Simulation summary

- InBP2 (P3m1), (11-20) surface, 3.7 Å film: DFT-PBE ionisation energy 5.27 eV
- wurtzite aluminum antimonide (11-20) surface, 13.1 Å slab: DFT-PBEsol ionisation energy 4.93 eV; vs lab value: AlSb (F-43m): ionisation energy 5.2 eV
- Sc2Ge2S5 (P-3m1), 2D sheet, 2-layer stack: DFT-HSE06 ionisation energy 6.22 eV
- perovskite cadmium metastannate (001) surface, 5.6 Å slab: DFT-PBE ionisation energy 6.25 eV
- ferroelectric LiNbO3 (R3c), (11-20) surface, 10.4 Å film: DFT-PBE ionisation energy 6.66 eV
- rutile-type CaBr2 (P42/mnm), (001) surface, 4.4 Å film: DFT-HSE06 ionisation energy 8.17 eV
- InGa2P2As (100) surface (Imm2), 4.0 Å slab: DFT-PBEsol ionisation energy 5.44 eV
- rock-salt cadmium sulfide (110) surface, 9.5 Å slab: DFT-HSE06 ionisation energy 5.36 eV; vs lab value: CdS (phase not stated): ionisation energy 6.7 eV (single crystal, (110) face, 1x1 surface)
- SnSSe (C2/m), 2D sheet, 2-layer stack: LDA+SOC ionisation energy 6.26 eV
- InSb3Te6 (Cm), sheet, 1 layer: DFT-PBE (remark: doubtful) ionisation energy 4.83 eV
- 3R-MoS2 (R3m), sheet, 2 layers: LAK (remark: doubtful) ionisation energy 5.68 eV; vs lab value: MoS2 (2H monolayer, P63/mmc): ionisation energy 6.02 eV (monolayer, UPS)
- zinc-blende aluminum phosphide (110) surface (F-43m), 3.9 Å slab: HSE06@PBE ionisation energy 6.54 eV
- 1T-SnSe2 (P-3m1), sheet, 3 layers: DFT (LDA) ionisation energy 5.94 eV
- ordered CsBr0.5Cl0.5 (11-20) surface (R-3m), 7.5 Å slab: LAK ionisation energy 5.58 eV
- trigonal Te (P3121), (0001) surface, 11.9 Å film: DFT-PBEsol ionisation energy 5.22 eV; vs lab value: Te (P3121): ionisation energy 4.9 eV (sum of gap and electron affinity)
- zinc-blende cadmium oxide (110) surface, 7.2 Å slab: DFT-PBEsol ionisation energy 5.82 eV